{"compound": "Ta2AuAl intermetallic", "space_group": "P4mm", "system": "(1 1 0)-oriented surface, 6.0 Å film", "method": "DFT-HSE06", "remark": "doubtful: it includes the strain energy of another functional's geometry", "surface formation energy [J m-2]": 2.07}
{"compound": "wolframite-type NiMoO4", "space_group": "P2/c", "system": "Cu substituting for Mo, 1 in 4", "method": "DFT-HSE06", "remark": "not the ground state", "computed largest gap near E_F [eV]": 0.656, "computed energy gap between occupied and unoccupied states [eV]": 0.656, "total spin magnetic moment of the cell [μB]": 5, "maximum atom-resolved spin moment [μB]": 1.212, "observed": "undoped NiMoO4 (P2/c): band gap = 1.7 eV (polycrystal, 295 K, optical reflectance edge)"}
{"compound": "Y5Ru4Ni intermetallic", "space_group": "P4/mmm", "system": "(1 0 1)-oriented surface, 13.2 Å film", "method": "DFT-HSE06", "computed band-gap energy [eV]": 0.00}
{"compound": "Zn3Cd2STe4", "space_group": "R3m", "system": "(11-20)-oriented surface, 8.6 Å film", "method": "DFT-PBEsol", "surface formation energy [J m-2]": 0.19}
{"compound": "Rh2NiAl4 intermetallic", "space_group": "R-3m", "method": "SevenNet-l3i5 (machine-learned potential)", "elastic constant C44 [GPa]": 30.17, "Poisson's ratio (Hill)": 0.382, "polycrystalline P-wave velocity [km/s]": 5.758, "polycrystalline shear wave velocity [km/s]": 2.515, "elastic Debye temperature θ_D [K]": 346.7}
{"compound": "Zn2Cd5Se3Te4", "space_group": "P1", "method": "evGW@r2SCAN", "computed largest gap near E_F [eV]": 1.724, "computed energy gap between occupied and unoccupied states [eV]": 1.724}
{"compound": "Zr5Sb3Se", "space_group": "P63/mcm", "system": "neutral Se interstitial, 36-atom cell, from the pure elements", "method": "DFT-r2SCAN", "E_f [eV]": 2.93}
{"compound": "Au5Zn2Ga2 intermetallic", "system": "(001)-cut slab, about 10 Å thick (on the ordered crystal's own axes), with Ag for the outermost Au", "method": "BEEF-vdW", "computed band-gap energy [eV]": 0.00}
{"compound": "AuV4C2S", "space_group": "P-6m2", "method": "DFT-HSE06", "electronic density of states near the Fermi level (within about 0.4 eV) [states/eV per atom]": 0.476}
{"compound": "iridium silicide (Ir3Si)", "space_group": "I4/mcm", "system": "Ge dopant on a Si site (GeSi), 12.5% Ge", "method": "optPBE-vdW", "electronic density of states near the Fermi level (within about 0.4 eV) [states/eV per atom]": 0.654}
{"compound": "Nb6Mo5Mn intermetallic", "space_group": "Immm", "system": "(0 0 1)-oriented surface, 13.4 Å film", "method": "WC", "electronic density of states near the Fermi level (within about 0.2 eV) [states/eV per atom]": 0.836}
{"compound": "Ag7Cu2 intermetallic", "space_group": "P-1", "system": "(0 0 1)-oriented surface, 12.0 Å film", "method": "DFT-r2SCAN", "electronic density of states near the Fermi level (within about 0.2 eV) [states/eV per atom]": 0.238}
{"compound": "Sr4AuGa intermetallic", "space_group": "P4/mmm", "system": "(1 1 0)-oriented surface, 8.2 Å film", "method": "WC", "WF [eV]": 1.82}
{"compound": "scandium indium chromium oxide (ScInCr2O8)", "space_group": "P-3m1", "method": "DFT-r2SCAN", "average volume per atom [Å³ per atom]": 15.9}
{"compound": "MAX-phase GaMo2C", "system": "W dopant on a Mo site (WMo), 1 in 16", "method": "DFT-r2SCAN", "energy of substitution [eV]": 0.40}
{"compound": "CoPtCu4", "space_group": "P-3m1", "method": "DFT-r2SCAN", "electronic density of states near the Fermi level (within about 0.2 eV) [states/eV per atom]": 0.446, "spin polarization near the Fermi level [%]": -31.94, "maximum atom-resolved spin moment [μB]": 2.006}
{"compound": "ZrSc7Si", "space_group": "Fmm2", "method": "MS-B86bl", "remark": "doubtful: it includes the strain energy of another functional's geometry", "mixing energy relative to Sc8Si and Zr8Si in the I4/mmm structure [meV per atom]": 1.918}
{"compound": "uranium technetium carbide (UTcC2)", "space_group": "Pnma", "system": "(0 0 1)-oriented surface, 16.4 Å film", "method": "MACE-MPA-0 (machine-learned potential)", "surface formation energy [J m-2]": 2.21}
{"compound": "Mg5CuZn4 intermetallic", "space_group": "P4/mmm", "system": "neutral vacancy on the Zn sublattice (VZn) (8-fold site), 40-atom cell", "method": "DFT-PBEsol", "electronic density of states near the Fermi level (within about 0.4 eV) [states/eV per atom]": 0.311}
{"compound": "L21 AlRh2Mn", "system": "(1 1 0)-oriented surface, 4.2 Å film", "method": "MVS", "total magnetic moment per atom [μB per atom]": 1.17}
{"compound": "potarite (HgPd)", "space_group": "P4/mmm", "system": "Au dopant on a Pd site (AuPd), 5% Au", "method": "WC", "electronic density of states near the Fermi level (within about 0.4 eV) [states/eV per atom]": 0.311}
{"compound": "Cd4MgSeTe4", "space_group": "Cm", "system": "(0 1 0)-oriented surface, 9.1 Å film", "method": "DFT (LDA)", "ionization potential (IP) [eV]": 5.68}
{"compound": "barium magnesium oxide (Ba3MgO)", "space_group": "Pm-3m", "method": "DFT-PBEsol", "electronic density of states near the Fermi level (within about 0.4 eV) [states/eV per atom]": 0.945, "modulus of rigidity (Hill average) [GPa]": 12.27, "Hill Young's modulus E_H [GPa]": 32.30, "elastic constant C11 [GPa]": 37.62, "elastic constant C12 [GPa]": 25.10, "elastic constant C44 [GPa]": 19.20}
{"compound": "Sr3Pd8Au intermetallic", "space_group": "C2/m", "system": "neutral Au self-interstitial (Au_i), 36-atom cell", "method": "DFT-r2SCAN", "max. displacement of host atoms [angstrom]": 3.512}